First-principles data

yttrium indium nitride YIn4N5 (I-4m2); r2SCAN; lattice constant a 3.588 Å; lattice parameter c 25.04 Å; density 6.370 g/cc; mean distance to the closest neighbouring atom 2.181 Å
Hf2ZrSSe5 (Cm), +2% biaxial strain in the (001) plane; HSE06+D3; lattice constant a 6.585 Å; b lattice parameter 11.40 Å; lattice parameter c 6.245 Å; density 6.199 g/cc; mean distance to the closest neighbouring atom 2.619 Å; shortest center-to-vertex distance in the Hf coordination polyhedron 2.542 Å
cubic Laves phase Co2Nb, uniaxial [111] strain of +3%; r2SCAN; lattice constant a 6.709 Å; density 9.283 g/cc; mean distance to the closest neighbouring atom 2.489 Å; shortest center-to-vertex distance in the Nb coordination polyhedron 2.753 Å; distance from niobium to the furthest atom in its first coordination sphere 2.933 Å; mean transverse strain ε_trans -0.753 %; vs experiment: unstrained Co2Nb (C15 Cu2Mg type, Fd-3m): a = 6.758 Å
ordered Mg0.5Cd0.5Se0.5S0.5 (Pmm2), -2.25% isotropic strain within the (001) plane; HSE06; lattice constant a 3.778 Å; b lattice parameter 5.327 Å; lattice parameter c 7.886 Å; density 5.183 g/cc; mean distance to the closest neighbouring atom 2.659 Å; shortest center-to-vertex distance in the Se coordination polyhedron 2.658 Å
ordered Sn0.25Si0.75 (P3m1); r2SCAN; lattice constant a 4.025 Å; lattice parameter c 6.687 Å; density 3.592 g/cc; mean distance to the closest neighbouring atom 2.421 Å; shortest center-to-vertex distance in the Sn coordination polyhedron 2.527 Å; distance from tin to the furthest atom in its first coordination sphere 2.606 Å
ZrFeNiSi2 (I-4m2); r2SCAN; lattice constant a 3.732 Å; lattice parameter c 9.677 Å; density 6.455 g/cc; mean distance to the closest neighbouring atom 2.371 Å
iridium(IV) oxide (P4_2/mnm); r2SCAN; lattice constant a 4.487 Å; lattice parameter c 3.162 Å; density 11.70 g/cc; mean distance to the closest neighbouring atom 1.959 Å; shortest center-to-vertex distance in the Ir coordination polyhedron 1.959 Å; distance from iridium to the furthest atom in its first coordination sphere 1.994 Å; vs experiment: a = 4.49, c = 3.14 Å (rutile), density 11.7 g/cm³ (tetragonal, 298 K)
zircon-type lutetium vanadate (I4_1/amd); r2SCAN; lattice constant a 7.016 Å; lattice parameter c 6.215 Å; density 6.294 g/cc; mean distance to the closest neighbouring atom 1.795 Å; mean separation ⟨d⟩ between lutetium and its 8 closest neighbors 2.325 Å; vs experiment: a = 7.027, c = 6.231 Å (295 K, powder XRD), density 6.23 g/cm³ (zircon type)
RbC2N2Br (C2/m), -0.75% isotropic strain within the (001) plane; PBEsol; lattice constant a 7.844 Å; b lattice parameter 4.597 Å; lattice parameter c 9.592 Å; density 2.134 g/cc; mean distance to the closest neighbouring atom 1.629 Å; shortest center-to-vertex distance in the Br coordination polyhedron 2.097 Å
Al2Ga4As5Sb (P3m1); r2SCAN; lattice constant a 4.055 Å; lattice parameter c 20.10 Å; density 4.811 g/cc; mean distance to the closest neighbouring atom 2.476 Å
ordered Mg0.5Zn0.5Se (R3m), at p = 3 GPa; r2SCAN; lattice constant a 4.033 Å; lattice parameter c 19.84 Å; density 4.414 g/cc; mean distance to the closest neighbouring atom 2.447 Å; shortest center-to-vertex distance in the Se coordination polyhedron 2.422 Å; distance from selenium to the furthest atom in its first coordination sphere 2.531 Å
InGaAl2P4 (P-42m), +2.4% uniaxial strain along [001]; r2SCAN; lattice constant a 5.538 Å; lattice parameter c 5.688 Å; density 3.450 g/cc; mean distance to the closest neighbouring atom 2.403 Å; shortest center-to-vertex distance in the In coordination polyhedron 2.522 Å; distance from indium to the furthest atom in its first coordination sphere 2.522 Å